DFT results

compound  symmetry  theory  cell volume per atom [Å3/atom]  measured
Th2Ta6O19  P6_3/mcm  r2SCAN meta-GGA  13.1  -
Ni2ZnGa2Sb  P-3m1  DFT (PBE)  17.5  -
Na3Mn3BiP2  C2/m  r2SCAN+rVV10  20.9  -
AgMoF4  I4_1md  r2SCAN+U  15.3  -
wurtzite MgTe  -  DFT (PBE)  34.5  volume = 33.00 Å³/atom (diffraction)
Cr2TiO5  Cc  r2SCAN+rVV10  10.1  -
Na2Pb2S3  I2_13  r2SCAN+rVV10  24.1  -
ZnSiP2  Pna2_1  HSEsol  18.7  -
MgCoO3  P-1  r2SCAN+U  9.4  -
MoP4  C2/m  r2SCAN meta-GGA  16.3  -
As  I-43d  DFT (PBE)  19.6  As (R-3m): volume = 21.30 Å³/atom (4 K, diffraction)
Rb3Ac2Ta3O12  R3  HSE06 hybrid DFT  15.3  -
hexagonal MnSb  -  DFT (PBE)  20.3  volume = 21.57 Å³/atom (diffraction)
KMn2Cl6  I-42m  r2SCAN+U  25.4  -
MnTi2O4  Fd-3m  DFT (PBE)  11.3  -
spinel Li2MnCl4  -  r2SCAN+U  20.7  -